Calculated properties

Ba₂H₃Br (P-3m1, #164) by AFQMC → cohesive energy per atom 3.184 eV/atom
MgCd₃Se₂S₂ (Cmm2, #35) by LMBJ → average electron effective mass 0.24 m0
CaGe₃S₄ (Pm, #6), -1.2% biaxial strain in the (010) plane by rVV10 → mean atomic volume 22 Å^3/atom
MgZnRb2F6 (Fm-3m) by LAK (remark: doubtful: it includes the strain energy of another functional's geometry) → enthalpy of formation -3.3 eV/atom
BaSrIn₄O₈ (P-31m, #162) by RS-DDH → calculated direct band gap 3.633 eV
příbramite (copper antimony diselenide) by DFT-PBEsol (remark: doubtful) → lattice thermal conductivity (κxx + κyy + κzz)/3 at 300 K 1.440 W/mK, average lattice thermal conductivity of the isotopically pure crystal at 300 K 1.444 W/mK [lab value: thermal conductivity 1.49 W/(m K) (300 K)]
Li₂Ba₂PAs (P-6m2, #187) by DFT-r2SCAN → enthalpy of formation -1.2 eV/atom
K₃Y₂LuTe₆ (C2/m, #12) by DFT-PBEsol → direction-averaged hole mass mh (harmonic mean) 0.305 m0, G_Hill 18.70 GPa, E_Hill 46.56 GPa, ω_max(Γ) of the simulation cell 174.3 1/cm, ΔH_mix relative to KLuTe₂ (R-3m) and KYTe₂ (R-3m) 0.507 meV atom⁻¹, ν_VRH 0.245
RbNaGe₂H₆ (Pm, #6) by DFT (LDA) → enthalpy of formation -0.2 eV/atom
BaLuO6Cl (P312) by DFT (LDA) (remark: doubtful) → mean high-frequency relative permittivity 4.000, directionally averaged long-wavelength refractive index 2.000
elpasolite Cs₂NaLuBr₆ (Fm-3m, #225) by PET-MAD-S 1.6+D3(BJ) (machine-learned potential) → G_Hill 11.15 GPa, E_Hill 27.97 GPa, C11 38.20 GPa, C12 9.40 GPa, C44 9.39 GPa, ν_VRH 0.255
TiW₂Mo₂C₅ (P3m1, #156) by r²SCAN+SOC → magnetization M 0.1 μB/atom
In₂Ga₂S₅Se (C2, #5) by MACE-MPA-0 (machine-learned potential) → mean atomic volume 21 Å^3/atom
ZrNi₅ (Cmmm, #65), -0.8% uniaxial strain along [010] by HISS → mean atomic volume 12 Å^3/atom
TaNb4N5 (P-6m2) by WC → enthalpy of formation -1.6 eV/atom
Cd₂MnI₅Cl (Cm, #8) by LDA+U → maximum spin magnetic moment on a single atom 4.549 μB